DFT results

compound & symmetry & system & method & remark & result & experiment \\
\hline
(11$\bar{2}$0) TaPbS$_2$ surface & P6$_3$/mmc & film thickness 6.6 Å & LDA & doubtful & density of states within about 0.2 eV of the Fermi energy 0.295 states/eV per atom & - \\
Hf$_2$VS$_4$Se$_2$ & Cm & - & PBE+D3(BJ) & - & mean interlayer distance 5.798 Å & - \\
BaSr$_2$TiSn$_2$O$_9$ & P$\bar{3}$m1 & - & PBE & doubtful & m$_h$* (harmonic average over directions) 1.099 m_0 & - \\
(0001) beta-silicon nitride surface & - & film thickness 7.3 Å & PBE+D3 & - & VBM depth below vacuum 5.76 eV & - \\
ZrTiSiGe & Pm & neutral C interstitial, 32-atom cell & PBEsol & - & greatest distance moved by any host atom 0.151 Å & - \\
PtCoCu4Ni2 & P4/mmm & - & BLYP & - & net magnetic moment μ 0.30 μB per atom & - \\
Pt$_2$GeSi & Pmc2$_1$ & In$_{\mathrm{Ge}}$, on 1 of 8 sublattice sites & PBEsol & doubtful: it includes the strain energy of another functional's geometry & energy of substitution 0.14 eV & - \\
HfZrCSi & Pmc2$_1$ & - & PBE & - & density of states within about 0.4 eV of the Fermi energy 0.283 states/eV per atom & - \\
zircon-type lutetium orthovanadate & - & - & PBE & - & atomic volume 13.1 Å3/atom & volume 12.80 Å³/atom (298 K, diffraction) \\
(1 1 0) beta-cobalt aluminide surface & - & film thickness 10.1 Å & PBE & - & mean nearest-neighbor separation 2.439 Å; geometric slab thickness excluding atomic radii 8.276 Å; shortest interatomic distance 2.399 Å & - \\
Hf$_3$ZrSe$_8$ & P2/m & atomically thin sheet, 2-layer-thick film & rev-vdW-DF2 & - & VBM depth below vacuum 5.77 eV & - \\
Ru2O3 & C2/c & F substituting for O (site 2 of 2), 16.7% F & PBE & - & lattice constant a 8.478 Å; b-axis length 5.316 Å; unit-cell parameter c 5.665 Å; average distance from the impurity site to the 4 nearest atoms 2.228 Å; relative change in volume per atom 4.227 % & - \\
Sb₂SSeTe & #6 & nanosheet, 1-layer-thick film & PBE+D3(BJ) & - & m$_h$* (harmonic average over directions) 0.531 m_0 & - \\
(11$\bar{2}$0) KCaCO$_3$F surface & P$\bar{6}$m2 & film thickness 12.9 Å & LDA & - & VBM depth below vacuum 6.04 eV & - \\
Ge$_2$N$_2$O & Cmc2$_1$ & - & PBE & - & atomic volume 14.3 Å3/atom & volume 13.68 Å³/atom (diffraction) \\
MgCd2ZnTe4 & I-4 & - & PBEsol & - & compression modulus 42 GPa & - \\
(0 1 0) CoNi$_3$Si$_2$ surface & P2$_1$/m & film thickness 3.7 Å & PBEsol & - & density of states within about 0.2 eV of the Fermi energy 1.119 states/eV per atom & - \\
MoSSe & Cm & - & r²SCAN+D3(BJ) & - & CBM effective mass 0.66 m_0 & - \\
(0001) yttria surface & R$\bar{3}$c & film thickness 15.2 Å & r2SCAN & - & VBM depth below vacuum 3.63 eV & - \\
CdCuSe2 & R3m & Cl substituting for Se (next to 1 Cd and 3 Cu), 25% Cl & PBEsol & - & unit-cell parameter c 20.35 Å; average distance from the impurity site to the 4 nearest atoms 2.632 Å; relative change in volume per atom 3.873 % & - \\
(0 1 0) Nb$_2$AsP surface & Imm2 & film thickness 3.4 Å & PBEsol & - & E$_{surf}$ 2.14 J m⁻² & - \\
Hf$_2$Sn$_2$SeS$_7$ & P1 & - & PBEsol & doubtful: the gap is so narrow that the bands may be inverted & m$_h$* (harmonic average over directions) 0.445 m_0 & - \\
AgHF2 & R-3m & neutral F interstitial, 52-atom cell, from the pure elements & SevenNet-l3i5+D3(BJ) (machine-learned potential) & - & formation energy E$_f$ -1.59 eV & - \\
InAl2PAs2 & I-4m2 & (100) surface, 4.1 Å film & revTPSS & doubtful: it includes the strain energy of another functional's geometry & E$_{surf}$ 0.57 J m⁻² & - \\
WSSe & R3m & atomically thin sheet, layer number N = 1 & PBE+D3(BJ) & - & cleaving energy 0.59 J m⁻² & - \\
(1 1 0) CaAu$_2$Cd surface & Fm$\bar{3}$m & film thickness 4.9 Å & PBEsol & - & E$_{surf}$ 0.68 J m⁻² & - \\
Be$_3$CdO$_4$ & Pm & In$_{\mathrm{Cd}}$, on 1 of 4 sublattice sites & r2SCAN & doubtful: it includes the strain energy of another functional's geometry & energy of substitution 0.52 eV & - \\
(0 1 0) Sc$_3$InAlN$_5$ surface & Imm2 & film thickness 6.7 Å & r2SCAN & - & E$_{surf}$ 1.16 J m⁻² & - \\
(0 0 1) HfZr$_2$N$_3$ surface & Immm & film thickness 14.4 Å & vdW-DF-cx & doubtful: it includes the strain energy of another functional's geometry & E$_{surf}$ 3.12 J m⁻² & - \\
(10$\bar{1}$0) silicon carbide surface & P6$_3$/mmc & film thickness 12.4 Å & LDA & - & WF 6.08 eV & SiC (4H, P63mc): work function 4.5 eV \\
FeTeSe & Pmn21 & - & PBEsol & - & lattice constant a 3.702 Å; b-axis length 4.944 Å; unit-cell parameter c 5.939 Å; volumetric mass density 8.018 g/cm3; mean nearest-neighbor separation 2.410 Å; shortest interatomic distance 2.379 Å & - \\
Ga$_5$AlSb$_6$ & C222 & - & MACE-MPA-0+D3(BJ) (machine-learned potential) & - & G$_H$ 25.81 GPa; Young's modulus (Voigt–Reuss–Hill average) 67.05 GPa; ν$_H$ 0.299; Vickers hardness (empirical model) 3.897 GPa; longitudinal sound speed in the polycrystalline material 4.110 km/s; polycrystalline transverse sound velocity 2.201 km/s & - \\